{"formula": "IrGa2Al6", "sg": "P-62m", "xc": "mBEEF", "mean atomic volume [Å3/atom]": 16.3}
{"formula": "CaYB₂S₆", "sg": "R3̄, no. 148", "xc": "r²SCAN", "mean atomic volume [Å3/atom]": 22.8}
{"formula": "MnFe₃PdNi₅", "sg": "Pmm2, no. 25", "xc": "r²SCAN", "remark": "doubtful: it relaxed to a cell whose proportions differ from the given one's by over 8%", "mean atomic volume [Å3/atom]": 11.8}
{"formula": "ZrPd₈", "sg": "I4/mmm, no. 139", "case": "at 2 GPa", "xc": "GGA-PBEsol", "mean atomic volume [Å3/atom]": 14.9}
{"formula": "Pb₃ZrTiSnO₉", "sg": "Cm, no. 8", "xc": "GGA-PBEsol", "mean atomic volume [Å3/atom]": 13.6}
{"formula": "B8 MgTe", "case": "-0.5% uniaxial strain along [1-100]", "xc": "MACE-MPA-0+D3(BJ) (machine-learned potential)", "mean atomic volume [Å3/atom]": 25.3, "experimental value": "unstrained MgTe (P63mc): volume 32.42 Å³/atom (diffraction)"}
{"formula": "SbNO", "sg": "I2₁2₁2₁, no. 24", "case": "-4.5% uniaxial strain along [001]", "xc": "LDA", "mean atomic volume [Å3/atom]": 19.0}
{"formula": "NbTaAl", "sg": "P6₃/mmc, no. 194", "xc": "mBEEF", "mean atomic volume [Å3/atom]": 16.6}
{"formula": "C₆H₁₃ClN₂", "sg": "Cmc2₁, no. 36", "xc": "MACE-MPA-0+D3(BJ) (machine-learned potential)", "mean atomic volume [Å3/atom]": 9.3, "experimental value": "volume 8.37 Å³/atom (120 K, diffraction)"}
{"formula": "C₄H₄N₆S₂", "sg": "C2/c, no. 15", "case": "at 2 GPa", "xc": "r2SCAN+rVV10", "mean atomic volume [Å3/atom]": 10.2, "experimental value": "C4H4N6S2 (C2/c) at ambient pressure: volume 11.82 Å³/atom (293 K, diffraction)"}
{"formula": "Ag₂HgSiSe₄", "sg": "Pmn2₁, no. 31", "xc": "PET-OMAD-S (machine-learned potential)", "mean atomic volume [Å3/atom]": 25.0}
{"formula": "LaPt2P", "sg": "Cmmm", "xc": "MS0", "mean atomic volume [Å3/atom]": 19.1}
{"formula": "Cu2CdSiSe2Te2", "sg": "Fmm2", "case": "-0.75% biaxial strain in the (100) plane", "xc": "GGA-PBEsol", "mean atomic volume [Å3/atom]": 24.4}
{"formula": "Sr₂Mn₄SnSi₃", "sg": "Amm2, no. 38", "xc": "GGA-PBEsol", "mean atomic volume [Å3/atom]": 18.1}
{"formula": "CdHgSeTe", "sg": "Pmm2, no. 25", "xc": "r²SCAN", "mean atomic volume [Å3/atom]": 32.3}
{"formula": "BaCa₄Te₃Se₂", "sg": "Cm, no. 8", "case": "+2.4% biaxial strain in the (010) plane", "xc": "GGA-PBEsol", "mean atomic volume [Å3/atom]": 31.7}
{"formula": "AgAlSiSe₄", "sg": "I4̄, no. 82", "xc": "SCAN", "mean atomic volume [Å3/atom]": 24.5}
{"formula": "Sm₂ZnSi", "sg": "P4/mmm, no. 123", "xc": "r²SCAN", "mean atomic volume [Å3/atom]": 24.5}
{"formula": "RhAl₃", "sg": "P6₃/mmc, no. 194", "xc": "HSE06", "mean atomic volume [Å3/atom]": 15.1}
{"formula": "RhCu₂Al₄", "sg": "Cmmm, no. 65", "case": "+1% biaxial strain in the (001) plane", "xc": "r²SCAN", "mean atomic volume [Å3/atom]": 14.4}
{"formula": "LiAg₂PCl₆", "sg": "R3, no. 146", "case": "-2% biaxial strain in the (0001) plane", "xc": "rev-vdW-DF2", "mean atomic volume [Å3/atom]": 31.6}
{"formula": "SrCo₃B", "sg": "Imma, no. 74", "xc": "r²SCAN", "mean atomic volume [Å3/atom]": 14.9}
{"formula": "LaCoSi₂", "sg": "Cmcm, no. 63", "xc": "PET-OMat-S (machine-learned potential)", "mean atomic volume [Å3/atom]": 18.0}
{"formula": "Se", "sg": "P21", "xc": "rev-vdW-DF2", "remark": "doubtful", "mean atomic volume [Å3/atom]": 27.0, "experimental value": "Se (P21/c): volume 29.81 Å³/atom (299 K, diffraction)"}
{"formula": "Ba₄AsBr₅", "sg": "Immm, no. 71", "xc": "r²SCAN", "mean atomic volume [Å3/atom]": 40.6}
{"formula": "MgScSi₆", "sg": "P4/mmm, no. 123", "xc": "r²SCAN", "mean atomic volume [Å3/atom]": 15.5}
{"formula": "C₁₈H₁₆N₂O₄", "sg": "P1̄, no. 2", "xc": "HSE06+D3", "mean atomic volume [Å3/atom]": 9.5, "experimental value": "volume 9.92 Å³/atom (293 K, diffraction)"}
{"formula": "corundum-type Mg₄Ta₂O₉", "case": "at 6 GPa", "xc": "r²SCAN", "mean atomic volume [Å3/atom]": 10.4, "experimental value": "Mg4Ta2O9 (P-3c1) at ambient pressure: volume 10.82 Å³/atom (diffraction)"}
{"formula": "GaAlPAs", "sg": "P3m1, no. 156", "case": "+1.5% biaxial strain in the (0001) plane", "xc": "BEEF-vdW", "mean atomic volume [Å3/atom]": 22.9}
{"formula": "Fe8Zn", "sg": "I4/mmm", "xc": "GGA-PBEsol", "mean atomic volume [Å3/atom]": 11.3}
{"formula": "ramsdellite-type TiO₂", "case": "-2.4% uniaxial strain along [001]", "xc": "r2SCAN+D3(BJ)", "mean atomic volume [Å3/atom]": 11.0, "experimental value": "unstrained TiO2 (Pnma): volume 11.43 Å³/atom (diffraction)"}
{"formula": "CeLaCd₃Pb₃", "sg": "P4̄m2, no. 115", "case": "+2.4% biaxial strain in the (100) plane", "xc": "GGA-PBEsol", "mean atomic volume [Å3/atom]": 26.6}